Computed values

Formula; Space group; Case; Theory; Remark; Result; observed
Ag4Sr; I4/mmm, tetragonal; neutral missing silver atom (8-fold site), 25 atoms per supercell; DFT-HSE06; -; electronic density of states near the Fermi level (within about 0.4 eV) 0.299 states/eV per atom; -
Si3Ge2Sn; Cm, monoclinic; gallium replacing tin (next to 4 Ge), 1-in-6 replacement; DFT-r2SCAN; doubtful; ΔE_sub -0.3 eV; -
spinel Al2CdO4; Fd-3m, cubic; -; SCAN; -; calculated E_g 3.4 eV; -
CuPt4CoW2; P4/mmm, tetragonal; -; DFT-r2SCAN; -; "unit-cell parameter a 3.841 Å; c-axis length 7.822 Å"; -
In6TeS2Se3; Cm, monoclinic; freestanding sheet, 2L; HISS; -; calculated min. direct gap 2.208 eV; -
InNb6S8; P3, trigonal; -; DFT-r2SCAN; -; "electronic density of states near the Fermi level (within about 0.4 eV) 0.291 states/eV per atom; VRH shear modulus G 63.81 GPa; VRH Young's modulus 157.6 GPa; elastic stiffness coefficient c11 160.9 GPa; elastic stiffness coefficient c12 52.66 GPa; elastic stiffness coefficient c13 61.05 GPa"; -
InNa3P2O8; C2/m, monoclinic; neutral missing sodium atom (6-fold site), 42 atoms per supercell, pure elements as reference; DFT-HSE06; doubtful: it includes the strain energy of another functional's geometry; formation energy E_f 5.7 eV; -
Sn2Se3; Pnma, orthorhombic; (0 1 0) surface, d_slab = 4.0 Å; DFT-PBEsol; -; ionization potential 5.6 eV; -
ZrPtSe2Te2; P-3m1; Bi substituting for Pt, 1 in 4; rVV10; -; electronic density of states near the Fermi level (within about 0.4 eV) 0.422 states/eV per atom; -
SnPdSe4; C2/m, monoclinic; freestanding sheet, 2L; SCAN+rVV10; -; electron affinity (EA) 5.1 eV; -
cubic ZrMgF6; -; tantalum replacing zirconium, 1-in-4 replacement; TM; -; "net spin magnetic moment per cell 1 μB; highest spin magnetic moment among all atomic sites 0.776 μB"; -
Ga6NiLa2; Fm-3m, cubic; -; DFT (LDA); doubtful: it includes the strain energy of another functional's geometry; formation energy from the elements -0.6 eV atom⁻¹; -
Ag3Rb2CsAs2; R-3m, rhombohedral; -; DFT-PBEsol; -; formation energy from the elements -0.3 eV atom⁻¹; -
ZrHf3N2; P-3m1, trigonal; neutral native zirconium interstitial, 36 atoms per supercell; DFT (LDA); -; electronic density of states near the Fermi level (within about 0.4 eV) 0.600 states/eV per atom; -
NbTa5Hf2C6; R3m, rhombohedral; dopants on mutually distant sites; DFT-PBEsol; -; "electronic density of states near the Fermi level (within about 0.4 eV) 0.421 states/eV per atom; pair interaction energy E_int (negative values indicate attraction) -0.022 eV"; -
Sr2As; I4/mmm, tetragonal; (1 0 0) surface, d_slab = 7.1 Å; DFT-PBEsol; -; E_vac − E_F 2.6 eV; -
MgCa2AsSb; Cmc2_1, orthorhombic; (1 0 0) surface, d_slab = 6.6 Å; DFT-HSE06; -; calculated E_g 0.8 eV; -
MnLaSi; P4/nmm, tetragonal; (1 0 0) surface, d_slab = 10.0 Å; DFT-PBEsol; -; E_vac − E_F 2.9 eV; MnLaSi (P4/nmm): work function = 3.2 eV
AlZnAsS; R3m, rhombohedral; (11-20) surface, d_slab = 5.9 Å; HISS; -; ionization potential 6.3 eV; -
CdBeSi2P4; I-4, tetragonal; -; DFT (LDA); -; orientationally averaged effective hole mass (harmonic average) 0.302 m₀; -
AlNi4Fe3; I4/mmm, tetragonal; -; PBEsol+DMFT; -; "maximum long-time d-shell magnetic moment in the paramagnetic phase 2.126 μB; largest unscreened (instantaneous) d-shell local moment 2.519 μB"; -
scheelite NbYO4; -; (0 0 1) surface, d_slab = 8.2 Å; HSE12; -; calculated min. direct gap 5.995 eV; bulk NbYO4 (C2/c): optical gap = 4.3 eV (luminescence excitation spectrum)
Cu2MgSe2; R-3m, rhombohedral; -; DFT-PBEsol; -; calculated E_g 0.2 eV; -
Mo2Si3C5; Imm2, orthorhombic; (0 1 0) surface, d_slab = 15.3 Å; r2SCAN+SOC; doubtful: it includes the strain energy of another functional's geometry; surface energy per unit area 1.6 J/m^2; -